Sn3Zn3SeTe5 (No. 10), lattice fixed to that of Pb3Zn3SeTe5; GGA-PBEsol; N(E) within ~0.4 eV of EF 0.284 states/eV per atom
UPd2Ge2 (uranium palladium germanide) (No. 139); GGA-PBEsol; N(E) within ~0.4 eV of EF 1.632 states/eV per atom; GH 42.98 GPa; VRH-averaged elastic modulus E 117.2 GPa; maximum atom-resolved spin moment 2.048 Bohr magnetons; Poisson's ratio (Voigt–Reuss–Hill average) 0.364; polycrystalline P-wave velocity 4.214 km/s; vs lab value: ordered moment = 1.97 μB (powder, for U, 4.2 K, neutron diffraction)
HfZr7C4P (No. 160); MACE-MPA-0 (machine-learned potential); formation energy per atom -0.78 eV/atom
MgGaAlSe2TeS (No. 1), 50% unlike-species pairs, P1 ordering; r²SCAN; energy relative to the P1 ordering with 100% unlike pairs 8.467 meV/atom
ZrV2N (P4/nmm); PET-OMat-S (machine-learned potential); GH 75.01 GPa; VRH-averaged elastic modulus E 199.1 GPa; C11 313.7 GPa; C12 152.4 GPa; C13 121.9 GPa; C33 307.1 GPa
FeCu2Zn (P4/mmm); PBEsol+DMFT; largest long-lived d-shell local moment in the paramagnetic state 2.126 Bohr magnetons; max. instantaneous d moment 2.490 Bohr magnetons
intermetallic Cr7Ir (No. 123), lattice fixed to that of Co7Ir; HSE06; N(E) within ~0.2 eV of EF 0.858 states/eV per atom
Si (No. 206), -1.5% uniaxial strain parallel to [110]; GGA-PBEsol; strain energy per atom 2.050 meV/atom; uniaxial stress σ (positive in tension) -2.415 GPa
ordered In0.8Ga0.2Sb (No. 166), pressurized to 2 GPa; EV93; N(E) within ~0.2 eV of EF 0.570 states/eV per atom
intermetallic Ca5Pt2Sn (No. 140); r²SCAN; bulk modulus K 43 GPa
ErPtSb (erbium platinum antimonide) (No. 131); GGA-PBEsol; magnetic moment 0.85 Bohr magnetons per atom
Sr2MnN2O8 (No. 12); optPBE-vdW; magnetic moment 0.38 Bohr magnetons per atom
intermetallic MnPtCoSn (No. 216); MACE-MPA-0 (machine-learned potential); formation energy per atom -0.22 eV/atom
NaUO3 (Pm-3m); r²SCANh; magnetic moment 0.20 Bohr magnetons per atom
In6AlP7 (indium aluminum phosphide) (No. 160); evGW@r²SCAN; computed bandgap energy 1.67 eV
InAl5As3P3 (No. 156), -0.75% uniaxial strain parallel to [11-20]; GLLB-SC; computed smallest direct gap 2.071 eV
Lu2FeGaC (P4/mmm); GGA-PBEsol; atomic volume 16.2 Å³/atom
Ba3ZrTi2O9 (barium zirconium titanium oxide) (No. 38), (001) biaxial strain, ε = -0.5%; LAK; electron band mass 0.73 m0
BaNiO2 (Cmcm), +0.8% biaxial strain in the (100) plane; r²SCAN50; computed bandgap energy 6.72 eV
Cs2CoH4 (cesium cobalt hydride) (No. 139); HSE06; maximum atom-resolved spin moment 1.032 Bohr magnetons
intermetallic Co2CuAl (No. 123); HSE06 (remark: doubtful: it relaxed to a cell whose proportions differ from the given one's by over 8%); N(E) within ~0.2 eV of EF 0.245 states/eV per atom; spin polarization near EF -0.48 %; maximum atom-resolved spin moment 1.870 Bohr magnetons
AuAsSe (P21/m), at 4.5 GPa; mBEEF (remark: doubtful); N(E) within ~0.2 eV of EF 0.351 states/eV per atom
Ga3Al5N7P (No. 156); PET-MAD-S 1.6 (machine-learned potential); minimum optical phonon frequency ω_min at the Γ point (imaginary modes negative) 61.20 cm⁻¹
NaNCO (R3m), at 4 GPa; GGA-PBEsol; relative volume variation -11.53 %
intermetallic Re4Fe2CoNi3 (No. 99); MACE-MPA-0 (machine-learned potential); formation energy per atom 0.20 eV/atom
BaSrCa2Bi2O (I4mm); PBEsol+D3; formation energy per atom -1.75 eV/atom
C4H12Ag2N4O8Pt (P21/c); HSE06+D3; computed smallest direct gap 3.086 eV
NbOI3 (C2); rev-vdW-DF2; direction-averaged hole mass mh (harmonic mean) 0.884 m0
intermetallic MnRh4Au (No. 2); GGA-PBEsol; magnetic moment 0.00 Bohr magnetons per atom
Ge7C (P-43m); r²SCAN; lattice parameter a 5.409 Å; mass density 5.462 g/cm^3; ⟨dNN⟩ 2.232 Å; smallest first-neighbour distance of germanium 2.116 Å; maximum distance from Ge to its first-shell neighbors 2.427 Å
Cs2SiS3 (C2/m), +3% uniaxial strain along [100], other dimensions held; HSE06; electron band mass 1.28 m0
intermetallic CrCu3 (No. 221), lattice fixed to that of CrIr3; GGA-PBEsol; N(E) within ~0.2 eV of EF 0.550 states/eV per atom; Fermi velocity averaged over the Fermi surface 4.517 10⁵ m/s; spin polarization near EF -3.05 %; maximum atom-resolved spin moment 3.474 Bohr magnetons